Computed values

Q: What does DFT (r2SCAN) give for the W-Al compound WAl in Cmmm?
A: The ρ is 11.52 g/cm^3, the ⟨d_NN⟩ is 2.687 Å, the cell parameter a is 3.263 Å, the lattice constant b is 4.361 Å, the c-axis lattice parameter is 4.269 Å and the average nearest-neighbor distance at the 12-coordinate W site is 2.821 Å.

Task: estimate the DFT (PBE) result for hafnium zirconium tantalum nitride (HfZr2TaN4) in P3m1.
Answer: ρ 10.69 g/cm^3, ⟨d_NN⟩ 2.250 Å, cell parameter a 3.118 Å, c-axis lattice parameter 22.05 Å and average nearest-neighbor distance at the 6-coordinate Zr site 2.286 Å

Q: What does DFT (r2SCAN) give for Ta2Sc3N3O4 in I-4m2?
A: The ρ is 6.752 g/cm^3, the ⟨d_NN⟩ is 2.026 Å, the cell parameter a is 3.943 Å, the c-axis lattice parameter is 19.07 Å and the mean first-shell distance ⟨R⟩ for the Sc site is 2.683 Å.

Task: estimate the DFT (PBEsol) result for alpha-tungsten (+2% isotropic strain within the (001) plane).
Answer: ρ 18.96 g/cm^3, ⟨d_NN⟩ 2.756 Å, smallest first-neighbour distance of tungsten 2.756 Å, maximum distance from W to its first-shell neighbors 2.756 Å and lattice strain perpendicular to the (001) planes -1.579 %
When unstrained W (cubic, Im-3m) is measured, the density is 19.3 g/cm³.

Q: What does PBE+D3(BJ) give for Ge2SSe3 in P-3m1?
A: The ρ is 5.319 g/cm^3, the ⟨d_NN⟩ is 2.527 Å, the cell parameter a is 3.551 Å, the c-axis lattice parameter is 23.69 Å and the average nearest-neighbor distance at the 6-coordinate Ge site is 2.534 Å.

Task: estimate the DFT (PBE) result for cubic barium zirconate.
Answer: ρ 6.042 g/cm^3, ⟨d_NN⟩ 2.293 Å, cell parameter a 4.236 Å and average nearest-neighbor distance at the 12-coordinate Ba site 2.995 Å
When it is measured, the density is 6.24 g/cm³ (cubic perovskite) and a = 4.19 Å (cubic perovskite, 295 K, powder XRD).

Q: What does rVV10 give for gold cadmium antimonide (AuCdSb3) in I4mm?
A: The ρ is 8.086 g/cm^3, the ⟨d_NN⟩ is 2.900 Å, the cell parameter a is 4.058 Å, the c-axis lattice parameter is 16.82 Å and the average nearest-neighbor distance at the 10-coordinate Au site is 3.164 Å.

Task: estimate the DFT (PBEsol) result for indium scandium nitride (InSc3N4) in I4/mmm.
Answer: ρ 5.489 g/cm^3, ⟨d_NN⟩ 2.230 Å, cell parameter a 4.516 Å, c-axis lattice parameter 9.069 Å and average nearest-neighbor distance at the 6-coordinate In site 2.290 Å